Simulation summary

| formula | symmetry | system | theory | remark | result | expt. |
|---|---|---|---|---|---|---|
| TaNbPd10Ag4 | Cmmm | - | DFT-LDA | - | D(E) averaged from about 0.4 eV below to about 0.4 eV above EF 0.464 states/eV per atom | - |
| lutetia | R-3c | (0001) surface plane, 4.9 Å thick | HSE | - | computed lowest direct band-gap energy E_dir 3.552 eV | bulk Lu2O3 (Ia-3): band gap 5.79 eV (optical spectra) |
| rock-salt radium oxide | - | (110) surface plane, 4.0 Å thick | SCAN+rVV10 | doubtful: it includes the strain energy of another functional's geometry | surface energy 0.6 J m-2 | - |
| Y6As2PS3 | P-1 | neutral As vacancy, supercell size: 36 atoms | HSE | - | D(E) averaged from about 0.4 eV below to about 0.4 eV above EF 0.292 states/eV per atom | - |
| magnesium orthovanadate | R-3m | substitutional Sn on the vanadium site, 1 in every 4 substituted | r²SCAN | - | net spin magnetic moment per cell 1 μB; maximum site-projected spin moment 0.292 μB | - |
| weberite-type GaNiNa2F7 | - | substitutional Pb on the Na site (site 1 of 2), 1 in every 8 substituted | WC | not the ground state | net spin magnetic moment per cell 7 μB; maximum site-projected spin moment 1.519 μB | - |
| ZnHg3Cd4S8 | Pm | neutral antisite Hg on the Cd sublattice (site 3 of 4), 32-atom simulation cell, with respect to the elemental phases | HSE | doubtful: it includes the strain energy of another functional's geometry | energy of formation 1.1 eV | - |
| CdSnSe2 | P-1 | neutral H interstitial, 24-atom cell, from the pure elements | GGA-PBEsol | - | energy of formation 1.2 eV | - |
| AgPt2Se4 | I41/amd | substitutional P on the Se site, 1 in every 16 substituted | r²SCAN | - | D(E) averaged from about 0.4 eV below to about 0.4 eV above EF 0.417 states/eV per atom | - |
| In4CuAg | Fmmm | neutral In vacancy (site 2 of 2), supercell size: 24 atoms | r²SCAN | - | D(E) averaged from about 0.4 eV below to about 0.4 eV above EF 0.374 states/eV per atom | - |
| HfTa2Mn3 | - | (110) film, about 9 Å thick | GGA-PBEsol | - | magnetization M 0.4 μB/atom | - |
| FeCo3Ni | R3m | - | GGA-PBEsol | - | a-axis lattice constant 2.456 Å; lattice parameter c 30.26 Å | - |
| Al3Cu8 | C2/m | - | r²SCAN | - | minimum interatomic distance 2.542 Å | - |
| Nb4CoRh3 | Fmm2 | - | mBEEF | - | D(E) averaged from about 0.4 eV below to about 0.4 eV above EF 0.957 states/eV per atom | - |
| VTi6Sb2 | P-62m | - | DFT-LDA | - | D(E) averaged from about 0.4 eV below to about 0.4 eV above EF 1.067 states/eV per atom | - |
| La3CuO6 | P2/m | (110) surface, 6.3 Å film | HSE | - | computed bandgap energy 2.6 eV | - |
| ilmenite-type zinc metagermanate | R-3 | - | rMS-RPBEl | - | conduction-band effective mass 0.22 m₀ | - |
| Pt3B2 | R-3c | (10-10) surface plane, 5.1 Å thick | r2SCAN+SOC | - | surface energy 1.3 J m-2 | - |
| Ag8Ge | C2/m | - | r²SCAN | - | a-axis lattice constant 9.601 Å; b 8.661 Å; lattice parameter c 4.147 Å; density ρ 9.981 g/cm3; mean distance to the closest neighbouring atom 2.885 Å; Ge–neighbour distance averaged over the 12 closest atoms 2.901 Å | - |
| ordered Hg0.5Zn0.5S | R3m | (11-20) surface plane, 7.9 Å thick | mBEEF | - | valence band maximum below the vacuum level 6.3 eV | - |
| KNaLiRhH6 | F-43m | - | mBEEF | - | enthalpy of formation -0.4 eV atom⁻¹ | - |
| YLa2Mg | C2/m | (100) surface plane, 10.5 Å thick | HISS | doubtful: it includes the strain energy of another functional's geometry | surface energy 0.8 J m-2 | - |
| Hf6TiMnPd4 | I4mm | - | r²SCAN | not the ground state; doubtful | magnetization M 0.2 μB/atom | - |
| SnAs | R3m | sheet, 2 layers | HSEsol+SOC | - | computed lowest direct band-gap energy E_dir 1.096 eV | - |
| Ca2RhNiGe2 | P-4m2 | neutral Ca vacancy, 24-atom cell | r²SCAN | - | avg. 1NN radial relaxation around the defect (+ outward, − inward) -0.003 Å; maximum change in position of a host atom 0.172 Å | - |
| Yb4H4BrCl3 | I4mm | - | GGA-PBEsol | doubtful: it relaxed to a cell whose proportions differ from the given one's by over 8% | average volume per atom 16 Å³ per atom | - |
| Mg4Zn3O7 | R-3m | In substituting for Zn (site 1 of 2), 11.1% In | PBEsol+D3(BJ) | doubtful | net spin magnetic moment per cell 0.198 μB; maximum site-projected spin moment 0.022 μB | - |
| BiY2O2 | I4/mmm | substitutional In on the Y site, 1 in every 10 substituted | GGA-PBEsol | - | substitutional energy 5.0 eV | - |
| Hf4KCs3Te8 | R3m | - | HSE | - | enthalpy of formation -1.0 eV atom⁻¹ | - |
| CoZrSi | Pnma | (001) surface plane, 14.1 Å thick | SG4 | - | D(E) averaged from about 0.2 eV below to about 0.2 eV above EF 0.843 states/eV per atom | - |
| Ga23LiGe3 | C2 | - | GGA-PBEsol | - | D(E) averaged from about 0.4 eV below to about 0.4 eV above EF 0.393 states/eV per atom | - |
| Cu2Pd3 | P4/mmm | (001) surface plane, 9.0 Å thick | r²SCAN | - | mean distance to the closest neighbouring atom 2.601 Å; height difference between the highest and lowest nuclei in the film 6.969 Å; minimum interatomic distance 2.596 Å | - |